Calculated properties

DFT-HSE06 gives trigonal BaTmPuO6 (space group P-31c) (remark: 4f levels left out) a calculated least direct gap of 3.24 eV.
DFT-HSE06 gives Na3BaEu2BiSb2 (space group Amm2) a calculated least direct gap of 1.23 eV.
DFT-HSE06 predicts that Hf2ON2 (space group P1) has a calculated least direct gap of 3.15 eV, a calculated band gap with spin-orbit coupling of 3.08 eV and a calculated least direct gap with spin-orbit coupling of 3.15 eV.
DFT-HSE06 gives β-NaFeO2-type lithium gallium selenide a calculated least direct gap of 3.21 eV and a calculated band gap with spin-orbit coupling of 3.11 eV. As measured, it has a band gap of 3.57 eV and a band gap of 3.13 eV (295 K, optical transmittance).